First-principles data

According to DFT-PBEsol, rhombohedral CdInAlO4 [R3m, no. 160] (ε_[11-20] = +2%, uniaxial) has an average Poisson strain of -0.672 %.
According to DFT (LDA), monoclinic MoTe2 ((001)-plane biaxial strain: +4.5%) has a N(E) within ~0.4 eV of E_F of 0.448 states/eV per atom.
At the Tersoff (force field) level, orthorhombic Ge5Si [Imm2, no. 44] (ε_[100] = -1%, uniaxial) (remark: without LO-TO splitting) shows a highest optical phonon frequency at Γ of 428 cm-1.
As measured, NbP (I41md) has a highest zone-centre phonon of 391 cm⁻¹ (single crystal, Raman at room temperature). At the PET-OMAD-S (machine-learned potential) level, hexagonal NbP [P-6m2, no. 187] (remark: without LO-TO splitting) shows a highest optical phonon frequency at Γ of 364 cm-1.
At the r2SCAN+D3(BJ) level, trigonal HfPtS4 [P3m1, no. 156] (remark: doubtful) shows a directional harmonic mean hole mass ⟨1/m_h*⟩⁻¹ of 1.199 m0.
At the GFN1-xTB (tight binding) level, zinc-blende GeC [F-43m, no. 216] ((110)-plane biaxial strain: -0.75%) shows a V/N of 12.3 Å³ per atom.
According to WC, tetragonal CrAu4 [I4/m, no. 87] (non-spin-polarized) has a computed bandgap energy of 0.00 eV.
According to GFN1-xTB (tight binding), monoclinic HfSi5N8 [Pm, no. 6] has a directional harmonic mean hole mass ⟨1/m_h*⟩⁻¹ of 2.490 m0, a G_VRH of 54.59 GPa, an E_Hill of 147.3 GPa, a VRH Poisson's ratio of 0.349 and a longitudinal sound speed in the polycrystalline material of 7.450 km/s.
According to PET-MAD-S 1.6 (machine-learned potential), NbTa5IrPt [Pmm2] (+1% biaxial strain in the (100) plane) has a V/N of 17.1 Å³ per atom.
As measured, unstrained Fe5Si3 (D8_8 (Mn5Si3 type), P63/mcm) has a saturation moment per atom of 0.606 μB (0 K). According to DFT-PBE, eta-Fe5Si3 ((0001)-plane biaxial strain: -1%) has a magnetic moment of 0.94 Bohr magnetons per atom.
At the PW91 level, TlNa2 [P6/mmm] (remark: doubtful) shows a N(E) within ~0.2 eV of E_F of 0.596 states/eV per atom and an average electron speed at the Fermi level of 4.714 10⁵ m/s.
At the DFT-PBEsol level, cubic Cs2AgInCl6 [Fm-3m, no. 225] (in the unit cell of Cs2AgInBr6) (remark: doubtful) shows a directional harmonic mean hole mass ⟨1/m_h*⟩⁻¹ of 0.762 m0.
According to DFT-PBEsol, tetragonal YCd4SbO4 [P4/mmm, no. 123] (pressurized to 2.5 GPa) has a V/N of 17.0 Å³ per atom.
At the DFT-PBE level, tetragonal YPd2Si2 [I4/mmm, no. 139] shows a V/N of 17.3 Å³ per atom.
According to MACE-MPA-0 (machine-learned potential), CaMgB8 [Pmn21] has an E_f of -0.14 eV per atom.
At the DFT-PBEsol level, tetragonal SrPdZnGe2 [I-4m2, no. 119] (ε_[100] = -1.5%, uniaxial) shows a V/N of 19.3 Å³ per atom.
At the TPSS level, Cr3Si-type Mo3Os shows a N(E) within ~0.2 eV of E_F of 1.047 states/eV per atom.
According to r2SCAN+rVV10, HfZrS4 [R-3m] has a V/N of 19.1 Å³ per atom.
At the GFN1-xTB (tight binding) level, CoNiSi2 [Pmn21] (-1.5% biaxial strain in the (100) plane) shows a V/N of 12.7 Å³ per atom.
According to SevenNet-l3i5 (machine-learned potential), hexagonal PdPt5 [P-6m2, no. 187] has an E_f of 0.01 eV per atom.
At the DFT-r2SCAN level, orthorhombic Li2PdO2 [Immm, no. 71] (in the unit cell of Li2CuO2) shows a mean nearest-neighbour (NN) spacing of 1.908 Å and an average of the 4 shortest interatomic distances from the Pd site of 2.015 Å.
Experimentally, unstrained GaN (F-43m) has a highest zone-centre phonon of 552 cm⁻¹. At the GFN1-xTB (tight binding) level, zinc-blende GaN (uniaxial [111] strain of +1.5%, laterally clamped) (remark: without LO-TO splitting) shows a highest optical phonon frequency at Γ of 404 cm-1.
According to DFT-PBE, Ge5Si3 [Cm] (-1% uniaxial strain along [010]) has a unit cell dimension a of 14.85 Å, a b of 3.937 Å, a cell parameter along the c axis of 6.902 Å, a D_calc of 4.158 g cm⁻³, a mean nearest-neighbour (NN) spacing of 2.415 Å and a minimum distance from Si to its nearest neighbors of 2.387 Å.
At the GLLB-SC level, monoclinic GeHf2N4 [Pm, no. 6] shows a computed bandgap energy of 2.89 eV.